Simulation summary

When TlHgBr5 in C2/c is calculated with r2SCAN+rVV10, the computed lowest direct bandgap is 0.72 eV and the computed band gap with SOC is 0.71 eV.
When Cs3YNp2Se6 in C2/m is calculated with hybrid DFT (HSE06), the computed lowest direct bandgap is 1.79 eV.
When Na2Te4O9 in P-1 is calculated with hybrid DFT (HSE06), the computed lowest direct bandgap is 4.38 eV, the computed band gap with SOC is 4.20 eV and the computed smallest same-k valence-to-conduction gap with SOC is 4.34 eV.
We ran hybrid DFT (HSE06) on AsAuSr₂ in R3̄m and found that its computed lowest direct bandgap is 0.90 eV, its computed band gap with SOC is 0.38 eV and its computed smallest same-k valence-to-conduction gap with SOC is 0.78 eV.
When F₄Fr₂Zn in I4/mmm is calculated with hybrid DFT (HSE06), the computed lowest direct bandgap is 7.13 eV, the computed band gap with SOC is 6.33 eV and the computed smallest same-k valence-to-conduction gap with SOC is 6.64 eV.
When Ac₂FNTe in I4̄m2 is calculated with hybrid DFT (HSE06), the computed lowest direct bandgap is 2.76 eV, the computed band gap with SOC is 2.37 eV and the computed smallest same-k valence-to-conduction gap with SOC is 2.41 eV.
When BaCaF₆Mg in P3̄1c is calculated with hybrid DFT (HSE06), the computed lowest direct bandgap is 8.87 eV and the computed band gap with SOC is 8.86 eV.
We ran r2SCAN+U on K₂O₁₂U₃W in P1̄ and found that its computed lowest direct bandgap is 1.53 eV and its computed band gap with SOC is 1.20 eV.
We ran hybrid DFT (HSE06) on Fr₂O₈V₃ in P4bm and found that its computed lowest direct bandgap is 3.09 eV and its computed band gap with SOC is 3.09 eV.
We ran hybrid DFT (HSE06) on Br₂Cs₂I₄V in P1̄ and found that its computed lowest direct bandgap is 1.11 eV.
We ran hybrid DFT (HSE06) on IrLa₂NiO₆ in P2₁/c and found that its computed lowest direct bandgap is 1.42 eV.
We ran hybrid DFT (HSE06) on Ce2InS5 in Pbam and found that its computed lowest direct bandgap is 0.63 eV.
We ran r2SCAN+U on FeMgO₁₄P₄V in P1 and found that its computed lowest direct bandgap is 1.13 eV.
When CdInGaTe2Se2 in C2 is calculated with hybrid DFT (HSE06), the computed lowest direct bandgap is 1.80 eV, the computed band gap with SOC is 1.62 eV and the computed smallest same-k valence-to-conduction gap with SOC is 1.62 eV.
When Bi₂CdO₂Se₂ in P4₂/nmc is calculated with hybrid DFT (HSE06), the computed lowest direct bandgap is 2.08 eV, the computed band gap with SOC is 1.45 eV and the computed smallest same-k valence-to-conduction gap with SOC is 1.64 eV.
When B₂Fr₂S₅ in Cmcm is calculated with hybrid DFT (HSE06), the computed lowest direct bandgap is 3.55 eV, the computed band gap with SOC is 3.54 eV and the computed smallest same-k valence-to-conduction gap with SOC is 3.54 eV.
We ran hybrid DFT (HSE06) on Li₆O₇Rh₂ in P1̄ and found that its computed lowest direct bandgap is 1.41 eV.
We ran hybrid DFT (HSE06) on SrAg2SnBr6 in R-3 and found that its computed lowest direct bandgap is 3.74 eV, its computed band gap with SOC is 3.57 eV and its computed smallest same-k valence-to-conduction gap with SOC is 3.64 eV.
We ran hybrid DFT (HSE06) on MnO₇Rb₂V₂ in P4₂/mnm and found that its computed lowest direct bandgap is 3.77 eV.
When K3MoN3 in Cmcm is calculated with hybrid DFT (HSE06), the computed lowest direct bandgap is 2.20 eV and the computed band gap with SOC is 2.18 eV.
We ran hybrid DFT (HSE06) on BaBiFS₂ in P4/nmm and found that its computed lowest direct bandgap is 1.32 eV, its computed band gap with SOC is 0.82 eV and its computed smallest same-k valence-to-conduction gap with SOC is 0.82 eV.
We ran hybrid DFT (HSE06) on RbAg2MnCl8 in P-1 and found that its computed lowest direct bandgap is 1.41 eV.
We ran hybrid DFT (HSE06) on AgGe2O2(AsO4) in C2/c and found that its computed lowest direct bandgap is 4.02 eV and its computed band gap with SOC is 3.82 eV.
We ran GW (G0W0 from r2SCAN) on monoclinic lanthanum orthovanadate and found that its computed lowest direct bandgap is 5.84 eV, its QP renormalization factor Z_VBM is 0.75, its spectral weight of the quasiparticle peak at the CBM is 0.75, its computed band gap with SOC is 5.72 eV and its computed smallest same-k valence-to-conduction gap with SOC is 5.84 eV. Measurements on it find a band gap of 3.5 eV (monoclinic monazite, powder).
When C₁₀H₆Cl₆CoN₂ in P4̄b2 is calculated with hybrid DFT (HSE06), the computed lowest direct bandgap is 3.99 eV.
We ran hybrid DFT (HSE06) on Y4N2SeS2 in C2/m and found that its computed lowest direct bandgap is 2.34 eV and its computed band gap with SOC is 2.27 eV.
When MnMoO3(SeO3)·H2O in P-1 is calculated with r2SCAN+U, the computed lowest direct bandgap is 1.86 eV.
When EuO₁₂P₄Tl₂ in I4̄ is calculated with DFT (r2SCAN), the computed lowest direct bandgap is 0.20 eV and the computed band gap with SOC is 0.05 eV.
When Li4Ni2OF7 in Cm is calculated with hybrid DFT (HSE06), the computed lowest direct bandgap is 2.99 eV.
We ran hybrid DFT (HSE06) on GaGdGe₂O₇ in P2₁/c and found that its computed lowest direct bandgap is 5.10 eV.
We ran hybrid DFT (HSE06) on BrCuLaNb₂O₇ in P4/mmm and found that its computed lowest direct bandgap is 1.82 eV.
When Tl3MnBr5 in I4/mcm is calculated with hybrid DFT (HSE06), the computed lowest direct bandgap is 3.57 eV and the computed band gap with SOC is 3.23 eV.